DFT results

Formula, Symmetry, observed, Functional, Average volume per atom [Å3/atom]
AgAlSnS₄, Imma, -, r2SCAN, 20.6
Y₂Rh₄ZnGa₃, P4̄m2, -, r2SCAN, 17.7
Zr₂PdZn₃, Fmmm, -, r2SCAN, 16.7
Ta₂RuPt, P4/mmm, -, r2SCAN, 15.9
PbMgFe₂O₆, R3, -, r²SCAN+U, 11.1
La₈Ir₃PTe₃, R3̄m, -, r²SCAN+rVV10, 31.7
AgF, Pmmn, AgF (Fm-3m): volume = 14.89 Å³/atom (diffraction), r2SCAN, 14.3
CaZr₂Ni₉, R3̄m, -, r2SCAN, 13.4
LiB₅O₇(OH)₂, P2₁/c, volume = 10.04 Å³/atom (diffraction), r2SCAN, 10.0
NaLiHgBr₄, Imma, -, r²SCAN+rVV10, 27.6
SrRhSn₅, P4/mmm, -, r2SCAN, 25.2
CuCoPdS₄, Imma, -, r2SCAN, 16.3